DFT results

- Ni4B3 (No. 62): r²SCAN atomic volume 8.2 Å³ per atom; vs experiment: volume 8.36 Å³/atom (diffraction)
- ordered Hf0.5Zr0.5O2 (No. 59), under biaxial strain of -2% in the (001) plane: HSE06@PBE calculated minimum direct band gap 6.442 eV
- CuAu-ordered Ga2SbAs (P-4m2), +1.6% biaxial strain in the (110) plane: MACE-MPA-0 (machine-learned potential) total energy per atom referenced to zero strain 2.921 meV/atom, average in-plane stress (σ_xx + σ_yy)/2 (tensile > 0) 1.072 GPa
- SnGe3Si2N8 (No. 6), +0.8% [010] uniaxial strain: GGA-PBEsol atomic volume 12.4 Å³ per atom
- Ta2TiVC4 (No. 10), under biaxial strain of +1% in the (001) plane: GGA-PBE density of states within about 0.2 eV of the Fermi energy 0.419 states/eV per atom, total energy per atom referenced to zero strain 4.000 meV/atom, average in-plane stress (σ_xx + σ_yy)/2 (tensile > 0) 5.993 GPa
- Cs2Nb2I3Br3 (No. 38): GGA-PBEsol (remark: doubtful: it includes the strain energy of another functional's geometry) heat of formation -1.15 eV atom⁻¹
- PbHgSSe (No. 186): HSE06@PBE calculated minimum direct band gap 1.368 eV
- rock-salt MgSe (Fm-3m), +1.5% uniaxial strain along [110], other dimensions held: GGA-PBE total energy per atom referenced to zero strain 1.652 meV/atom, uniaxial stress σ (positive in tension) 1.660 GPa